[PET-OMAD-S (machine-learned potential)] zinc telluride (ZnTe) (P6₃mc), initial space group P63mc, form 2: V/N = 28.0 Å3/atom; vs experimental value: ZnTe (F-43m): volume = 28.22 Å³/atom (diffraction)
[PET-OMat-S (machine-learned potential)] AlB2-type YB2 (P6/mmm): V/N = 12.1 Å3/atom; vs experimental value: volume = 11.98 Å³/atom (diffraction)
[PBEsol] LaPdPtGe₂ (F222), ordered variant in I-4m2: V/N = 19.0 Å3/atom
[r2SCAN] TaNbRh₆ (P4/mmm), (001) biaxial strain, ε = -1.5%: V/N = 14.2 Å3/atom
[PET-MAD-S 1.6 (machine-learned potential)] Hf₆PtSn (P-3): V/N = 20.5 Å3/atom
[r²SCAN+rVV10] Sn₃S₄Te₂ (P-3m1): V/N = 26.1 Å3/atom
[r²SCAN+rVV10] La₂Pd₂O₇ (Fd-3m): V/N = 13.1 Å3/atom
[PBEsol] ScHfCoZn (P4mm), (001)-layered antiferromagnetic order: V/N = 16.3 Å3/atom
[r²SCAN+D3(BJ)] C₆H₈N₃O₅Re (P-1), at 4 GPa: V/N = 8.6 Å3/atom; vs experimental value: C6H8N3O5Re (P-1) at ambient pressure: volume = 10.56 Å³/atom (292 K, diffraction)
[LDA] TaW₅ (C2/m): V/N = 15.7 Å3/atom
[HSE06] LiZn₂ScO₄ (Ama2): V/N = 12.2 Å3/atom
[r2SCAN] AgLiCdSiSe4 (I-4): V/N = 24.7 Å3/atom
[LDA+U] VNbO₄ (Cmm2), FM configuration (remark: doubtful: the cell isn't fully relaxed): V/N = 10.8 Å3/atom
[PBEsol] Tl₂CdTiS₄ (I-42m): V/N = 23.8 Å3/atom
[r2SCAN] Sn₄N₅ (C2/m): V/N = 13.7 Å3/atom
[PBEsol] Sn₆S₂SeTe₃ (C2/m): V/N = 27.6 Å3/atom
[PBEsol] Hg₅ZnSTe₅ (P3m1): V/N = 31.9 Å3/atom
[HSE06] Ca3MgGe6 (Pm): V/N = 26.7 Å3/atom
[rVV10] Sb₂AsS₂ (C2/m): V/N = 25.7 Å3/atom; vs experimental value: volume = 24.04 Å³/atom (diffraction)
[HSE06] Sc2PSe (Pmmn), +0.75% biaxial strain in the (001) plane: V/N = 19.6 Å3/atom
[LDA] CrF6 (R-3), +1.5% biaxial strain in the (11-20) plane: V/N = 11.0 Å3/atom
[PBEsol] ZrIr (P4/mmm): V/N = 17.3 Å3/atom; vs experimental value: ZrIr (Pm-3m): volume = 18.26 Å³/atom (diffraction)
[MACE-MPA-0 (machine-learned potential)] T′-lanthanum cuprate: V/N = 14.7 Å3/atom; vs experimental value: La2CuO4 (Cmce): volume = 13.63 Å³/atom (diffraction)
[HSE06+D3(BJ)] ZrVS₂Se₂ (P-6m2): V/N = 20.0 Å3/atom
[SevenNet-l3i5 (machine-learned potential)] alpha-TiPt: V/N = 15.7 Å3/atom; vs experimental value: TiPt (Pm-3m): volume = 16.26 Å³/atom (diffraction)
[WC] TlVF₈ (Amm2): V/N = 13.7 Å3/atom
[LDA] CsCl-type ZrRh: V/N = 16.8 Å3/atom; vs experimental value: volume = 17.24 Å³/atom (diffraction)
[GFN1-xTB (tight binding)] carbon (C) (R-3m), +0.5% uniaxial deformation along [0001]: V/N = 8.6 Å3/atom; vs experimental value: unstrained C (Fd-3m): volume = 5.67 Å³/atom (323 K, diffraction)
[PET-OMAD-S (machine-learned potential)] wolframite-type InVO4 (P2/c), +0.8% biaxial strain in the (001) plane: V/N = 11.1 Å3/atom; vs experimental value: unstrained InVO4 (Cmcm): volume = 13.53 Å³/atom (diffraction)
[r²SCAN+D3(BJ)] C₆H₁₆O₄P₂ (P-1), at 8 GPa (remark: doubtful: the cell isn't fully relaxed): V/N = 6.7 Å3/atom; vs experimental value: C6H16O4P2 (P-1) at ambient pressure: volume = 9.21 Å³/atom (294 K, diffraction)
[r2SCAN] PtCu6Ge (P-6m2): V/N = 12.5 Å3/atom
[PBEsol] V₃Cr₃Ge₂ (R32): V/N = 12.3 Å3/atom